Computed values

compound & space group & experimental value & theory & calculated band gap [eV] \\
\hline
CsBe2(BO3)F2 & R32 & optical gap 8.23 eV (UV absorption edge) & HSE06 & 7.8 \\
SrMoON2 & P1 & - & HSE06 & 1.8 \\
Tl2MnI2Br2 & C2/m & - & HSE06 & 3.3 \\
Cs4PbMg3F12 & R-3m & - & HSE06 & 6.7 \\
orthorhombic ZrCdSr$_2$S$_5$ & Cmc2$_1$ & - & r2SCAN & 1.4 \\
Li2CuW2O8 & P-1 & - & HSE06 & 3.7 \\
rhombohedral CuRb$_3$Se$_2$ & R$\bar{3}$c & - & HSE06 & 2.9 \\
rhombohedral SnPd$_3$Sr$_2$ & R$\bar{3}$m & - & HSE06 & 0.0 \\